{"compound": "ZrSnSe4", "space_group": "P-3m1", "system": "neutral Sn vacancy, 24-atom cell, from the pure elements", "method": "PBE", "remark": "doubtful: it includes the strain energy of another functional's geometry", "formation enthalpy [eV]": 2.58}
{"compound": "rhombohedral ScAlO₃", "space_group": "R3c", "method": "rigid-ion Morse (force field)", "cell volume per atom [Å³/atom]": 10.0, "lab value": "ScAlO3 (Pnma): volume 9.30 Å³/atom (283 K, diffraction)"}
{"compound": "rhombohedral GaAlNAs (112̄0) surface", "space_group": "R3m", "system": "5.4 Å film", "method": "PBE", "mean nearest-neighbour distance [Å]": 2.020, "film thickness (nucleus to nucleus) [Å]": 4.581, "shortest interatomic contact [Å]": 1.816}
{"compound": "Ni2MnGa", "space_group": "I4/mmm", "system": "(100) surface, 5.6 Å film", "method": "r²SCAN", "D(E) averaged from about 0.2 eV below to about 0.2 eV above EF [states/eV per atom]": 0.589, "spin polarization around the Fermi energy [%]": -22.55, "largest single-site spin moment (m_max) [Bohr magnetons]": 4.102}